Simulation summary

- KLiO (potassium lithium oxide) in Cmce, No. 64: r2SCAN meta-GGA volume per atom 14.5 Å³ per atom
- Pb5Se3Te2 in Immm: r2SCAN meta-GGA volume per atom 31.6 Å³ per atom
- SrBaNF in R3m, No. 160: MS0 volume per atom 20.8 Å³ per atom
- zinc-blende GaSb in F-43m, at 3 GPa: PET-OMAD-S (machine-learned potential) volume per atom 27.0 Å³ per atom
- KBaAs (potassium barium arsenide) in F$\bar{4}$3m, No. 216: GGA-PBEsol volume per atom 38.1 Å³ per atom
- SrCaO$_2$ (strontium calcium oxide) in P4/mmm, No. 123: rigid-ion Morse (force field) volume per atom 15.3 Å³ per atom
- CaTeO4 in P2/c: PET-OMat-S (machine-learned potential) volume per atom 13.7 Å³ per atom; vs experiment: CaTeO4 (Pna21): volume 16.87 Å³/atom (293 K, diffraction)
- MgTe in P42/mnm: GGA-PBEsol volume per atom 34.8 Å³ per atom; vs experiment: MgTe (P63mc): volume 32.42 Å³/atom (diffraction)
- Hf$_2$SnS$_6$ (hafnium tin sulfide) in P$\bar{3}$m1, No. 164, pressure: 1 GPa: SCAN+rVV10 volume per atom 21.8 Å³ per atom
- MgLiVO$_4$ (magnesium lithium vanadium oxide) in Cmcm, No. 63, pressure: 5 GPa: HSE06 hybrid DFT volume per atom 10.2 Å³ per atom; vs experiment: MgLiVO4 (Cmcm) at ambient pressure: volume 10.80 Å³/atom (293 K, diffraction)
- SrAuCuGe$_2$ (strontium gold copper germanide) in I$\bar{4}$m2, No. 119, +2.25% isotropic strain within the (001) plane: MS-B86bl volume per atom 20.6 Å³ per atom
- LiO (lithium oxide) in P4$_2$/mnm, No. 136, -1% isotropic strain within the (001) plane: PBEsol+D3(BJ) (remark: doubtful: it relaxed to a cell whose proportions differ from the given one's by over 8%) volume per atom 9.1 Å³ per atom; vs experiment: unstrained LiO (P63/mmc): volume 8.47 Å³/atom (diffraction)
- Ni2B in I4/mcm, -2.4% uniaxial strain along [001]: OFR2 volume per atom 8.4 Å³ per atom; vs experiment: unstrained Ni2B (I4/mcm): volume 8.82 Å³/atom (diffraction)
- Rb2NaAlH6 in Fm-3m: LAK volume per atom 14.2 Å³ per atom
- orthorhombic ZnGeN$_2$, uniaxial [100] strain of -1%: GGA-PBEsol volume per atom 11.3 Å³ per atom; vs experiment: unstrained ZnGeN2 (Pna21): volume 11.40 Å³/atom (diffraction)
- NbGaF$_6$ (niobium gallium fluoride) in P312, No. 149, -0.8% isotropic strain within the (0001) plane: SevenNet-0 (machine-learned potential) (remark: doubtful: it relaxed to a cell whose proportions differ from the given one's by over 8%) volume per atom 18.8 Å³ per atom
- Nb4AsP3 in Cm: GGA-PBEsol volume per atom 15.9 Å³ per atom
- Hf$_2$PbC (hafnium lead carbide) in P6$_3$/mmc, No. 194, +0.75% isotropic strain within the (0001) plane: PET-MAD-S 1.6 (machine-learned potential) volume per atom 18.1 Å³ per atom
- SrGeP in P4/nmm: GGA-PBEsol volume per atom 25.2 Å³ per atom
- intermetallic AuCu in P$\bar{6}$m2, No. 187: CHGNet 0.3.0 (machine-learned potential) volume per atom 15.2 Å³ per atom; vs experiment: AuCu (P4/mmm): volume 14.39 Å³/atom (diffraction)
- Sn$_3$SSe$_5$ in P3m1, No. 156: DFT-LDA volume per atom 24.1 Å³ per atom
- SnZnPAs in R3m, No. 160: PET-OMAD-S (machine-learned potential) volume per atom 23.6 Å³ per atom
- VMoF$_6$ (vanadium molybdenum fluoride) in R$\bar{3}$, No. 148: GGA-PBEsol volume per atom 13.3 Å³ per atom
- intermetallic MgScInZn in Pmmm, No. 47: OFR2 volume per atom 19.5 Å³ per atom